Task: estimate the PET-OMat-S (machine-learned potential) result for Si substituting for Ga in Ga4AsN3 in P-43m (1 in 16).
Answer: energy of substitution -0.64 eV

Task: estimate the SevenNet-0 (machine-learned potential) result for a Ni2In-type CoGeMn(11$\bar{2}$0) slab (8.2 Å film).
Answer: surface formation energy 1.48 J/m2

Q: What does DFT-LDA give for a rhombohedral magnesium tin nitride(11$\bar{2}$0) slab in R3m (3.4 Å film)?
A: The electron affinity is 4.41 eV.

Task: estimate the DFT-LDA result for an atomically thin sheet of orthorhombic lead dibromide in Cmce (3 layers).
Answer: electron affinity 4.68 eV

Q: What does DFT-LDA give for a sheet of SnO in Pmn21 (1 layer) (remark: doubtful: it relaxed to a cell whose proportions differ from the given one's by over 8%)?
A: The energy of cleavage is 0.39 J/m2.

Task: estimate the DFT (r2SCAN) result for an orthorhombic GeSiTi(100) slab in Fdd2 (4.9 Å film).
Answer: work function φ 4.75 eV

Q: What does DFT (PBEsol) give for a neutral O vacancy (V$_{\mathrm{O}}$) (4-fold site) in monoclinic lutetium niobate in P2/c (24-atom cell, from the pure elements)?
A: The defect formation energy is 5.75 eV.

Q: What does DFT (r2SCAN) give for Si substituting for As (Si$_{\mathrm{As}}$) in ThCr2Si2-type As$_{2}$BaRh$_{2}$ in I4/mmm (1 in 10)?
A: The lattice parameter along the a axis is 4.056 Å, the c lattice constant is 12.99 Å, the average distance from the dopant site to its 4 nearest neighbors is 2.353 Å and the atomic volume change ΔΩ/Ω$_{0}$ is -0.195 %.

Task: estimate the DFT (PBE) result for a monoclinic TiW$_{2}$(100) slab in C2/m (7.8 Å film).
Answer: average nearest-neighbor distance 2.650 Å, slab thickness between the outermost nuclei 6.536 Å and shortest interatomic distance 2.510 Å

Q: What does PET-OMAD-S+D3(BJ) (machine-learned potential) give for monoclinic S$_{3}$Se$_{2}$TeW$_{3}$ in Cm (remark: without LO-TO splitting)?
A: The top zone-centre optical mode is 414 1/cm.

Q: What does DFT (PBE) give for a monoclinic GaInO$_{3}$(100) slab in C2/m (19.1 Å film)?
A: The electron affinity is 5.01 eV.

Task: estimate the PW91 result for neutral O in an interstitial position (O$_{\mathrm{i}}$) in hcp ruthenium metal in P6$_{3}$/mmc (36-atom cell, from the pure elements) (remark: doubtful: it includes the strain energy of another functional's geometry).
Answer: defect formation energy 1.81 eV

Task: estimate the DFT (PBE) result for a rhombohedral ordered Sc$_{0.75}$In$_{0.25}$N(11$\bar{2}$0) slab in R$\bar{3}$m (8.1 Å film).
Answer: electron affinity 3.23 eV

Task: estimate the DFT (r2SCAN) result for As substituting for S (next to 3 Ta) in TaMoS2Se2 in P3m1 (1 in 8).
Answer: density of states N(E) averaged over approximately E$_{F}$ ± 0.4 eV 0.350 states/eV per atom

Q: What does rev-vdW-DF2 give for WSSe in Cm?
A: The atomic volume is 19.4 Å³/atom.

Q: What does r2SCAN+D3(BJ)-ATM+SOC give for a matlockite-type ClFSr(100) slab in P4/nmm (10.4 Å film) (remark: doubtful: it includes the strain energy of another functional's geometry)?
A: The surface formation energy is 0.67 J/m2.

Q: What does DFT (PBE) give for N substituting for O (next to 1 Ta) in Ba2FeTaO6 in P4/mmm (4.17% N)?
A: The total spin moment per cell is 16.65 μB and the largest single-site spin moment (m$_{max}$) is 3.593 μB.

Task: estimate the DFT (PBE) result for tetragonal C$_{2}$VZr in P4/mmm.
Answer: density of states N(E) averaged over approximately E$_{F}$ ± 0.4 eV 0.443 states/eV per atom

Task: estimate the DFT (PBE) result for the (001) surface of rock-salt LaSb in Fm-3m (19.6 Å film) (remark: doubtful).
Answer: density of states N(E) averaged over approximately E$_{F}$ ± 0.2 eV 0.106 states/eV per atom

Experimentally, CsI3 (Pnma) has a volume of 47.45 Å³/atom (diffraction).
Q: What does PET-OMAD-S (machine-learned potential) give for orthorhombic cesium triiodide in Pnma?
A: The atomic volume is 46.2 Å³/atom.

Q: What does DFT (r2SCAN) give for ScInSi2O7 in C2?
A: The hole conductivity effective mass (directional harmonic mean) is 2.430 m_e.

When TiO2 (phase not stated) is measured, the electron affinity is 3.9 eV.
Q: What does DFT (PBE) give for the (100) surface plane of titania(B) in C2/m (11.8 Å film)?
A: The electron affinity is 4.69 eV.

Task: estimate the DFT-LDA result for monoclinic AlIn$_{2}$O$_{6}$Sc in Cm.
Answer: enthalpy of formation -2.63 eV/atom

Q: What does DFT (PBEsol) give for an atomically thin sheet of BiSSb$_{3}$Se$_{3}$Te$_{2}$ (remark: doubtful)?
A: The ionization potential (IP) is 5.77 eV.